First-principles data

CdI2-type SiS2, niobium replacing silicon (Nb_Si), 1 in 9 by PBEsol+DMFT => largest lasting magnetic moment of any d shell in the paramagnetic regime 0.590 μB, max. instantaneous d moment 1.677 μB
Fe5Si3 [Im-3m, #229] by PBEsol => E_form -0.53 eV per atom; vs observed: Fe5Si3 (P63/mcm): formation enthalpy = -245 kJ/mol, or -0.317 eV/atom (298 K)
Ti2In5, (100) film, about 10 Å thick by PBEsol (remark: doubtful: the cells may be in different spin or electronic states, so their differences needn't come from the stated change) => D(E) averaged from about 0.2 eV below to about 0.2 eV above E_F 0.972 states/eV per atom
TaNbAsP [Pc, #7], neutral phosphorus monovacancy (V_P) (next to 4 Nb and 2 Ta), 32-atom cell, from the pure elements by PBEsol => formation enthalpy 4.81 eV
Fe6Co2N, (101) thin film, about 8 Å thick (on the ordered crystal's own axes), with Mn for the outermost Co by r2SCAN => magnetic moment 2.47 μ_B/atom
MoNi2Si3 [R3m, #160] by PBEsol => D(E) averaged from about 0.2 eV below to about 0.2 eV above E_F 0.466 states/eV per atom, isotropic shear modulus μ (Hill approximation) 75.89 GPa, E_VRH 200.1 GPa, elastic tensor component C11 269.8 GPa, elastic tensor component C12 126.1 GPa, elastic tensor component C13 143.8 GPa
Na4Tl12TeBr15 [Imm2] by PBEsol => unit cell dimension a 12.71 Å, cell length b 18.04 Å, unit cell dimension c 9.172 Å
CuC4N2H4Cl2 [C2/m, #12] by HISS => largest atomic spin magnetic moment 0.722 μB
Ni8P [I4/mmm, #139] by PBEsol => magnetic moment 0.26 μ_B/atom
InAl2P2Sb [I-4m2] by PET-OMAD-S (machine-learned potential) => elastic tensor component C44 41.90 GPa, Poisson's ratio (Hill) 0.292, empirically predicted hardness H_V 4.748 GPa, longitudinal wave speed c_L in a polycrystal 5.205 km s⁻¹, polycrystalline shear wave velocity 2.823 km s⁻¹, Debye temperature Θ_D from the average sound velocity 321.9 K
2H-BaNiO3, vanadium replacing nickel, 1 in 6 by PBE0 (remark: doubtful: the run may have ended in a false, metastable or unconverged electronic or spin state) => calculated largest eigenvalue gap in the neighborhood of the Fermi level 2.341 eV, calculated energy separation between the highest filled and lowest empty states 0.000 eV
MgHfPtZn [F-43m, #216], neutral hafnium on the platinum site (Hf_Pt), 32-atom cell by r2SCAN+SOC => D(E) averaged from about 0.4 eV below to about 0.4 eV above E_F 0.556 states/eV per atom
D019 Mg3Y, neutral magnesium monovacancy (V_Mg), 24-atom cell by r2SCAN => average nearest-neighbor outward relaxation at the defect site 0.005 Å, largest host-atom relaxation distance 0.338 Å
Zr2VSe6, neutral zirconium on the vanadium site (Zr_V) in a sheet, 36-atom cell, from the pure elements by MACE-MPA-0 (machine-learned potential) => formation enthalpy -2.17 eV
Pt5Ag7 [Pm, #6], neutral oxygen interstitial defect (O_i), 36-atom cell, Pt-rich by MACE-MPA-0 (machine-learned potential) => formation enthalpy 0.78 eV
Ba2SnSiS6 [C2, #5] by HSE06 => mass per unit volume 3.704 g/cm^3, average nearest-neighbor distance 2.406 Å, unit cell dimension a 12.02 Å, cell length b 9.324 Å, unit cell dimension c 4.914 Å, β (conventional cell) 92.37 deg
CaRhZn [Pnma, #62], (010) face, 4.4 Å film by LDA (remark: doubtful: it includes the strain energy of another functional's geometry) => surface energy σ 1.29 J m⁻²
Sb6STe8, freestanding sheet by HSE06 => calculated largest eigenvalue gap in the neighborhood of the Fermi level 1.109 eV, calculated energy separation between the highest filled and lowest empty states 1.109 eV
double perovskite NaLa2RuO6 by r2SCAN+D3(BJ)-ATM (remark: not the ground state) => largest atomic spin magnetic moment 1.768 μB; vs observed: ordered moment = 1.87 μB (monoclinic double perovskite, for Ru, 4 K, neutron powder diffraction)
LaPt3PdB [P-31m, #162], neutral platinum on the boron site (Pt_B), 36-atom cell by r2SCAN => average nearest-neighbor outward relaxation at the defect site 0.304 Å, largest host-atom relaxation distance 0.347 Å
K2AgAuSeS [Cm, #8] by HSE06 => E_form -0.74 eV per atom
MgGa2 [I4/mmm, #139] by GAM => E_form -0.17 eV per atom; vs observed: MgGa2 (phase not stated): formation enthalpy = -27.72 kJ/mol, or -0.09575 eV/atom (derived from measured fusion and liquid mixing enthalpies, fusion and mixing calorimetry)
CaMn2Bi2 [P-3m1, #164], neutral bismuth monovacancy (V_Bi), 30-atom cell, from the pure elements by rMS-RPBEl (remark: doubtful: it includes the strain energy of another functional's geometry) => formation enthalpy 2.59 eV
HfNb3O6 [R-3, #148], bromine replacing oxygen (Br_O) (3-fold site), 1 in 24 by SevenNet-0+D3(BJ) (machine-learned potential) => energy of substitution 3.24 eV
CrPS3Te, Zn substituting for Cr in a sheet, 1 in 6 by MGGAC => ionization potential (IP) 6.43 eV
KCO2H [Cmcm, #63], (100) face, 11.7 Å film by PBEsol => calculated band-gap energy 4.20 eV
Zr3Au2Zn4 [C2/m, #12], (001) face, 21.0 Å film by BEEF-vdW => work function Φ 4.32 eV
CrMnPd6 [P4/mmm], Sb substituting for Cr, 1 in 4 by PET-OMat-S (machine-learned potential) => energy of substitution -1.23 eV
RuPd7 [Fm-3m, #225], molybdenum replacing ruthenium (Mo_Ru), 1 in 4 by PBEsol => near-E_F spin polarization -3.30 %
stannite-type Cu2ZnSiSe4, gallium replacing zinc (Ga_Zn), 1 in 4 by HSE06 (remark: doubtful: it includes the strain energy of another functional's geometry) => energy of substitution 1.37 eV
VGe2O6 [C2/c], (001) surface, 7.8 Å film by HSE06 (remark: doubtful: the run may have ended in a false, metastable or unconverged electronic or spin state) => calculated band-gap energy 0.00 eV
BaZrO3 [I4/mcm, #140], sodium replacing zirconium (Na_Zr), 1 in 8 by r2SCAN => unit cell dimension a 5.960 Å, unit cell dimension c 8.465 Å, avg. dopant–NN distance (6 neighbors) 2.226 Å, ΔV/V (per-atom volumes) 1.141 %